| compound | space group | case | lab value | theory | result |
|---|---|---|---|---|---|
| HfO2 | I41/amd | on the lattice of TiO2 | unstrained HfO2 (phase not stated): electronic permittivity 4 (refractive index squared) | DFT-PBEsol | minimum optical phonon frequency ω$_{min}$ at the Γ point (imaginary modes negative) -177.0 cm-1; average high-frequency dielectric constant 4.277 |
| manganese sulfide | #36 | - | - | DFT-HSE06 | net magnetization 0.0 μB per atom |
| NaBiS2 | R-3m | - | NaBiS2 (alloy, Fm-3m): band gap 1.4 eV (nanostructure, optical absorption) | DFT-r2SCAN | calculated electronic band gap 1.8 eV |
| Bi2Se3 | Pnma | -3% biaxial strain in the (010) plane | Bi2Se3 (Pnma): a = 11.83, b = 4.09, c = 11.62 Å (diffraction, on the paper's own axes); unstrained Bi2Se3 (tetradymite, R-3m): density 7.51 g/cm³ | PBE+D3(BJ) | a-axis length 11.30 Å; lattice constant b 4.218 Å; unit-cell parameter c 11.08 Å; ρ 8.242 g cm⁻³; ⟨d$_{NN}$⟩ 2.816 Å; shortest Bi–neighbor distance in the first coordination shell 2.761 Å |
| alpha-PbO2-type germanium dioxide | - | - | - | r²SCAN+rVV10 | hole effective mass (harmonic mean over directions) 0.922 m₀ |
| MoS2 | - | sheet, +3% uniaxial strain along a shortest lattice vector | - | DFT-HSE06 | ionization potential 6.3 eV |
| CoRhAl2 | P4/mmm | - | - | SevenNet-0 (machine-learned potential) | minimum optical phonon frequency ω$_{min}$ at the Γ point (imaginary modes negative) 121.0 cm-1 |
| In1 N4 Sc2 Y1 | #160 | - | - | DFT-r2SCAN | static dielectric constant κ 46 |